Simulation summary

* AsCu₂Mn₂Sb in P2₁/m, -3% [100] uniaxial strain: PBE longest distance from Sb to its first shell of neighbours 2.978 Å, mean transverse strain 1.445 %
* InGa4N5 in R3m, +3% shear strain between [11-20] and [1-100]: PET-OMAD-S (machine-learned potential) energy relative to the unstrained cell 3.278 meV/atom, shear stress 2.865 GPa
* CMoTiZr in P6̄m2: PET-OMat-S (machine-learned potential) (remark: without LO-TO splitting) top optical phonon 585 cm⁻¹
* Ba₂CuTe₃ in P6̄: PBE energy of formation -0.85 eV per atom
* CrFeO₃ in R3c: rigid-ion Morse (force field) shear modulus (Hill average) 114.2 GPa, Young's modulus (Hill average) 294.7 GPa, Poisson's ratio (Hill average) 0.290, longitudinal speed of sound in a polycrystal 8.488 km/s, transverse speed of sound in a polycrystal 4.620 km/s, elastic Debye temperature 720.2 K
* AuInO₂ in R3̄m, -2% [112̄0] uniaxial strain: PET-MAD-S 1.6 (machine-learned potential) volume 14.6 Å³ per atom
* Cd₂S₃SeZn₂ in Pm: PBE volume 23.8 Å³ per atom
* GaInO3 in C2/m: r2SCAN mean electron mass 0.21 electron masses
* GaInO₆Sc₂ in P3̄m1, under biaxial strain of -1.6% in the (0001) plane: rev-vdW-DF2 mean electron mass 0.30 electron masses
* HfSi₈Ti₃ in Imm2: MACE-MPA-0 (machine-learned potential) bulk modulus 151 GPa
* BiNaO₇V₂ in C2: PET-OMAD-S (machine-learned potential) shear modulus (Hill average) 20.57 GPa, Young's modulus (Hill average) 53.31 GPa
* Al₄In₂N₃Sb₃ in P3m1, 4 GPa: r²SCAN+rVV10 change in volume -4.720 %
* Al4PAs3 in Amm2, +2.25% biaxial strain in the (001) plane, other dimensions held: HSE06 calculated band gap 2.07 eV
* TiWO4 in I-4m2, -1.5% biaxial strain in the (001) plane: PET-MAD-S 1.6 (machine-learned potential) energy relative to the unstrained cell 10.34 meV/atom, mean in-plane stress, positive in tension -10.33 GPa
* Hf₃O₈Zr in P1, under biaxial strain of +0.75% in the (001) plane: PBE volume 11.5 Å³ per atom
* AgCo in P6̄m2: PBEsol volume 13.7 Å³ per atom
* BCoMo in Pnma, under biaxial strain of -1% in the (010) plane: LAK volume 10.3 Å³ per atom [experiment: unstrained BCoMo (Pnma): volume = 10.26 Å³/atom (diffraction)]
* HfO₆PbSr₂ in Pmm2: PBEsol energy of formation -2.59 eV per atom
* Ge₃Ni₄Si in Pm, under biaxial strain of -2% in the (001) plane: TPSS density of states within about 0.2 eV of the Fermi level 0.329 states/eV per atom
* AsP₃Rh₆Sc in P6̄: MACE-MPA-0 (machine-learned potential) volume 14.6 Å³ per atom
* CGe₃ in Cm: PBE (remark: doubtful) shear modulus (Hill average) 58.06 GPa, Young's modulus (Hill average) 140.9 GPa, Poisson's ratio (Hill average) 0.213, longitudinal speed of sound in a polycrystal 5.429 km/s, transverse speed of sound in a polycrystal 3.277 km/s, elastic Debye temperature 414.2 K
* Sb3B5As8 in Pm: r2SCAN volume 21.0 Å³ per atom
* Ba₂O₆RuTa in Fm3̄m: PBE (remark: doubtful: it includes the strain energy of another functional's geometry) energy of formation -2.48 eV per atom
* AsCuSiZr in P4/nmm, under biaxial strain of +2% in the (001) plane: PBE calculated band gap 0.00 eV